DFT results

rock-salt CTi by HSE06 => cell volume per atom 10.0 Å³ per atom [observed: volume = 10.13 Å³/atom (diffraction)]
ilmenite CdO3Sn by PBEsol => cell volume per atom 13.0 Å³ per atom
AsGa2InSb2 [P3m1, trigonal], -1.5% biaxial strain in the (10-10) plane by MACE-MPA-0 (machine-learned potential) => cell volume per atom 29.4 Å³ per atom
AlNaSe2 [I4/mcm, tetragonal] by PBEsol => cell volume per atom 22.4 Å³ per atom [observed: AlNaSe2 (C2/c): volume = 24.88 Å³/atom (diffraction)]
Hf6N2O [P-31m, trigonal], at 7.5 GPa by HSE06 => cell volume per atom 14.8 Å³ per atom
Al3GaW4Zr4 [Amm2, orthorhombic] by SOGGA11 => cell volume per atom 18.6 Å³ per atom
Hg3S2Se [C2] by PET-OMat-S+D3(BJ) (machine-learned potential) => cell volume per atom 24.5 Å³ per atom
CaO5Ti2 [Pmmn, orthorhombic] by PET-MAD-S 1.6 (machine-learned potential) => cell volume per atom 12.6 Å³ per atom
HfZrS3Se [Pm] by LDA => cell volume per atom 21.6 Å³ per atom
KNaHfF6 [P312] by r2SCAN+SOC => cell volume per atom 17.4 Å³ per atom
Pt2AuZn3 [P4/mmm] by PBEsol => cell volume per atom 14.4 Å³ per atom
AlIn5P6 [P3m1, trigonal] by PBEsol => cell volume per atom 24.5 Å³ per atom
Ag2CsFrTe2 [P-3m1, trigonal] by r2SCAN+SOC => cell volume per atom 38.4 Å³ per atom
Cu6NZn2 [P4/mmm, tetragonal] by HSE06 => cell volume per atom 12.3 Å³ per atom
KS2Sc [R-3m, rhombohedral] by r2SCAN0 => cell volume per atom 22.9 Å³ per atom [observed: volume = 22.76 Å³/atom (292 K, diffraction)]
C3GeSi4 [I-42m, tetragonal], +1.6% uniaxial strain along [001] by r2SCAN => cell volume per atom 12.6 Å³ per atom
Ba2NaO3 [Immm] by r2SCAN => cell volume per atom 18.5 Å³ per atom
FePdPt2 [P4/mmm], -0.75% uniaxial strain along [110] by PET-OMat-S (machine-learned potential) => cell volume per atom 14.8 Å³ per atom
Zr2Fe2Al [Immm], +3% uniaxial strain along [100] by EAM (force field) => cell volume per atom 16.7 Å³ per atom
F6In2Zr [C2/m, monoclinic] by r2SCAN => cell volume per atom 19.4 Å³ per atom
Hg4Zn4Se3S5 [P1] by Stillinger-Weber (force field) => cell volume per atom 23.5 Å³ per atom
NaRb5S2Te [P4/mmm, tetragonal] by HSE06 => cell volume per atom 50.0 Å³ per atom
BrClCs2I4Pb2 [Amm2, orthorhombic] by r2SCAN+SOC => cell volume per atom 45.2 Å³ per atom
CaZrF6 [C2/m] by PET-MAD-S 1.6 (machine-learned potential) => cell volume per atom 19.4 Å³ per atom
O3PbSi [Pm-3m, cubic], -4.5% biaxial strain in the (001) plane by PET-OMat-S (machine-learned potential) => cell volume per atom 10.2 Å³ per atom [observed: unstrained O3PbSi (P2/c): volume = 14.93 Å³/atom (diffraction)]
C15 Cr2Nb, -0.8% uniaxial strain along [001] by MS-B86bl => cell volume per atom 13.6 Å³ per atom [observed: unstrained Cr2Nb (Fd-3m): volume = 14.13 Å³/atom (diffraction)]
P3Y2Zr [I4/mmm, tetragonal], +1% biaxial strain in the (001) plane by r2SCAN => cell volume per atom 21.6 Å³ per atom
Cu4MgPt [F-43m, cubic] by r2SCAN => cell volume per atom 13.1 Å³ per atom
VNi8 [I4/mmm] by PBEsol => cell volume per atom 10.5 Å³ per atom
AgCs3Te [P6_3/m, hexagonal], -0.5% uniaxial strain along [0001] by PBEsol => cell volume per atom 46.2 Å³ per atom
Al2EuPdZn [Fmm2, orthorhombic] by r2SCAN => cell volume per atom 19.6 Å³ per atom
YCu2Ge2 [I4/mmm] by r2SCAN => cell volume per atom 16.7 Å³ per atom